{"formula": "TlFeS2", "sg": "C2/m", "xc": "MS0", "remark": "not the ground state; doubtful", "atomic volume [Å^3/atom]": 22.7, "experimental value": "volume 23.69 Å³/atom (diffraction)"}
{"formula": "TiTaAlC", "sg": "P-6m2", "xc": "r2SCAN meta-GGA", "formation energy [eV atom⁻¹]": -0.77}
{"formula": "Nb2Ta", "sg": "C2/m", "case": "+1.5% uniaxial strain along [100]", "xc": "HSE06 hybrid DFT", "atomic volume [Å^3/atom]": 18.0}
{"formula": "LaCuAl", "sg": "Imm2", "xc": "LAK", "remark": "doubtful: it includes the strain energy of another functional's geometry", "formation energy [eV atom⁻¹]": -0.38}
{"formula": "MgCd3SeTe3", "sg": "P3m1", "xc": "PET-MAD-S 1.6 (machine-learned potential)", "formation energy [eV atom⁻¹]": -0.74}
{"formula": "Nb5Al", "sg": "Cmmm", "xc": "TM", "formation energy [eV atom⁻¹]": -0.11}
{"formula": "Au3Sn2In", "sg": "P-6m2", "xc": "MS-PBEl", "remark": "doubtful: it relaxed to a cell whose proportions differ from the given one's by over 8%", "formation energy [eV atom⁻¹]": 0.01}
{"formula": "RhNi2Sn", "sg": "P4/mmm", "xc": "r2SCAN meta-GGA", "lowest zone-center optical phonon frequency (negative if imaginary) [1/cm]": 124.2}
{"formula": "Al5PBi2Sb2", "sg": "Imm2", "xc": "DFT (PBEsol)", "atomic volume [Å^3/atom]": 28.2}
{"formula": "hcp Re", "sg": "P63/mmc", "xc": "PET-OMAD-S (machine-learned potential)", "bulk modulus B [GPa]": 331, "experimental value": "bulk modulus 372 GPa (300 K)"}
{"formula": "MnAuNi", "sg": "I4mm", "xc": "r2SCAN meta-GGA", "remark": "not the ground state", "formation energy [eV atom⁻¹]": -0.17}
{"formula": "VAgSi2", "sg": "P4/mmm", "xc": "r2SCAN+D3(BJ)-ATM", "density of states N(E) averaged over approximately EF ± 0.2 eV [states/eV per atom]": 0.446, "direction-averaged Drude plasma frequency [eV]": 3.569, "free-carrier plasma energy in the ab plane [eV]": 3.916, "bare c-axis plasma frequency ωp,c [eV]": 2.748, "orientation-averaged ρλ product [10⁻¹⁶ Ω m²]": 18.30, "bulk resistivity × MFP, basal plane [10⁻¹⁶ Ω m²]": 14.91}
{"formula": "Rb2PdF5", "sg": "P4/mmm", "xc": "rev-vdW-DF2", "density of states N(E) averaged over approximately EF ± 0.2 eV [states/eV per atom]": 0.069}
{"formula": "CuIn3Sb2S2", "sg": "P-4m2", "xc": "HSE12s", "Hill-averaged shear modulus GH [GPa]": 23.07, "E_VRH [GPa]": 60.40, "elastic modulus C11 [GPa]": 96.00, "elastic modulus C12 [GPa]": 29.29, "elastic modulus C13 [GPa]": 42.10, "elastic modulus C33 [GPa]": 61.00}
{"formula": "ordered InP0.2As0.8", "sg": "I-4m2", "xc": "r2SCAN meta-GGA", "remark": "doubtful: the gap is so narrow that the bands may be inverted", "electron effective mass m* [m₀]": 0.02}
{"formula": "YScCu6", "sg": "P4/mmm", "xc": "MACE-MPA-0 (machine-learned potential)", "elastic modulus C11 [GPa]": 125.7, "elastic modulus C12 [GPa]": 48.14, "elastic modulus C13 [GPa]": 85.34, "elastic modulus C33 [GPa]": 94.90, "elastic modulus C44 [GPa]": 22.37}
{"formula": "Ti6Nb4CoPd", "sg": "I4/mmm", "case": "+0.5% biaxial strain in the (110) plane", "xc": "DFT (PBEsol)", "density of states N(E) averaged over approximately EF ± 0.4 eV [states/eV per atom]": 1.260, "ΔE vs. the undeformed cell [meV/atom]": 0.227, "average in-plane normal stress (+ tensile, − compressive) [GPa]": 0.543}
{"formula": "ordered ZnS0.4Te0.6", "sg": "I-4m2", "xc": "r2SCAN meta-GGA", "calculated energy gap [eV]": 1.66}
{"formula": "Ru3Cu2Ag", "sg": "P3m1", "xc": "HSE06 hybrid DFT", "total magnetic moment per atom [μB per atom]": 0.41}
{"formula": "CaPb4S5", "sg": "Immm", "xc": "r2SCAN meta-GGA", "formation energy [eV atom⁻¹]": -1.04}
{"formula": "Pb2SnSe2Te", "sg": "P-3m1", "case": "+4.5% equibiaxial strain in (10-10)", "xc": "HISS", "calculated energy gap [eV]": 0.22}
{"formula": "Rb2SeCl4IBr", "sg": "I4mm", "case": "+2.4% biaxial strain in the (110) plane", "xc": "PBEsol+D3(BJ)", "atomic volume [Å^3/atom]": 29.0}
{"formula": "stibnite Sb2S3", "sg": "Pnma", "case": "+4.5% equibiaxial strain in (001)", "xc": "r2SCAN+D3(BJ)", "distance from Sb to its farthest first-shell neighbor [Å]": 2.884, "ε⊥ (normal to the (001) plane) [%]": -3.279}
{"formula": "BaFeO3", "sg": "Pm-3m", "case": "-2.25% equibiaxial strain in (001)", "xc": "LDA+U", "calculated energy gap [eV]": 0.00}
{"formula": "CaO3", "sg": "Aea2", "case": "+1.5% equibiaxial strain in (001)", "xc": "r2SCAN meta-GGA", "remark": "without LO-TO splitting", "ω_max(Γ) [1/cm]": 931}
{"formula": "MgHg3SeTe2S", "sg": "Pm", "case": "same cell size and shape as MgCd3SeTe2S", "xc": "TASK", "remark": "doubtful: the gap is so narrow that the bands may be crossed or inverted", "calculated energy gap [eV]": 0.11}
{"formula": "Ca2Pd2Ru2Si3Ge", "sg": "C2", "xc": "r2SCAN meta-GGA", "atomic volume [Å^3/atom]": 17.2}
{"formula": "LiSr2O6I", "sg": "R-3", "xc": "r2SCAN+D4", "remark": "doubtful", "hole effective mass (harmonic mean over directions) [m₀]": 1.940}
{"formula": "K2CdSnS4", "sg": "I-4", "xc": "DFT (PBEsol)", "remark": "doubtful: the cell is unstable against strain in DFT", "elastic modulus C11 [GPa]": 58.12, "elastic modulus C12 [GPa]": 21.68, "elastic modulus C13 [GPa]": 19.27, "elastic modulus C33 [GPa]": 19.34, "elastic modulus C44 [GPa]": 9.94}
{"formula": "HfCr2N", "sg": "P4/nmm", "case": "same cell size and shape as HfV2N", "xc": "r2SCAN meta-GGA", "calculated energy gap [eV]": 0.00}
{"formula": "TbNbSi", "sg": "P4/nmm", "xc": "HSE06 hybrid DFT", "atomic volume [Å^3/atom]": 20.4}
{"formula": "La2InGa3Al4", "sg": "Amm2", "xc": "DFT (PBEsol)", "density of states N(E) averaged over approximately EF ± 0.4 eV [states/eV per atom]": 0.458, "highest zone-center phonon frequency of the computed cell [1/cm]": 293.4, "formation energy referenced to the I4/mmm phases of LaGa2Al2 and LaIn2Al2 [meV/atom]": 7.195}